[GFN1-xTB (tight binding)] ordered MoS₀.₅Se₁.₅ (P3m1) (remark: doubtful: it relaxed to a cell whose proportions differ from the given one's by over 8%): computed largest E_g near the Fermi energy = 0.799 eV, computed energy gap between occupied and unoccupied states = 0.799 eV
[DFT-PBEsol] KSnAs (P63mc): computed largest E_g near the Fermi energy = 0.386 eV, computed energy gap between occupied and unoccupied states = 0.386 eV; vs experimental value: band gap = 0.65 eV (powder, diffuse reflectance)
[HSE06@PBE] ordered Al₀.₅In₀.₅N (R3̄m), neutral In on the Al site (InAl), 28-atom supercell: computed largest E_g near the Fermi energy = 2.993 eV, computed energy gap between occupied and unoccupied states = 2.993 eV; vs experimental value: Al0.5In0.5N (alloy, wurtzite, P63mc): optical gap = 2.56 eV (film, sputtered on sapphire, degenerate n-type 10^20-10^21 cm-3, Burstein-Moss shifted)
[hybrid DFT (HSE06)] ordered In₀.₅Ga₀.₅AlSe₃ (P1): computed largest E_g near the Fermi energy = 1.800 eV, computed energy gap between occupied and unoccupied states = 1.800 eV
[DFT-PBE] spinel tin(IV) nitride: computed largest E_g near the Fermi energy = 0.207 eV, computed energy gap between occupied and unoccupied states = 0.207 eV; vs experimental value: band gap = 1.55 eV (γ, spinel)
[hybrid DFT (HSE06)] SbFeO₃ (R3c), Zn at the Sb position (ZnSb), 1 out of 6 (remark: doubtful: the moment doesn't fit the electron count, so bands are partly filled on this k-mesh): computed largest E_g near the Fermi energy = 1.089 eV, computed energy gap between occupied and unoccupied states = 0.000 eV, net spin magnetisation per cell = 0.500 μB, maximum local spin moment = 4.125 μB
[DFT-PBE] MgLa₂GeO₆ (Pmm2): computed largest E_g near the Fermi energy = 3.329 eV, computed energy gap between occupied and unoccupied states = 3.329 eV
[PW91] ordered Mg₀.₅Cd₀.₅S (P3m1), neutral vacancy on the S sublattice (VS) (next to 1 Cd and 3 Mg), 36-atom supercell: computed largest E_g near the Fermi energy = 2.309 eV, computed energy gap between occupied and unoccupied states = 2.309 eV
[DFT-PBE] In₂Al₅PAs₆ (P1): computed largest E_g near the Fermi energy = 1.007 eV, computed energy gap between occupied and unoccupied states = 1.007 eV
[HSE06@PBE] ordered Sn₀.₅Si₀.₂₅Ge₀.₂₅C (P4̄m2), neutral Si on the Ge site (SiGe), 32-atom supercell: computed largest E_g near the Fermi energy = 2.004 eV, computed energy gap between occupied and unoccupied states = 2.004 eV
[HSE06@PBE] high-temperature clinoenstatite (magnesium metasilicate), N at the O position (NO) (3-fold site), doped with 8.33% nitrogen (remark: doubtful): computed largest E_g near the Fermi energy = 2.975 eV; vs experimental value: undoped MgSiO3 (enstatite, Pbca): band gap = 8.8 eV (300 K, normal-incidence specular reflectance)
[DFT (LDA)] GaN (gallium(III) nitride) (Cmc2₁), C at the N position (CN), 12.5% C-doped, under +1.2% (112̄0) epitaxial strain: computed largest E_g near the Fermi energy = 1.729 eV, computed energy gap between occupied and unoccupied states = 0.000 eV; vs experimental value: undoped GaN (P63mc): band gap = 3.39 eV (300 K)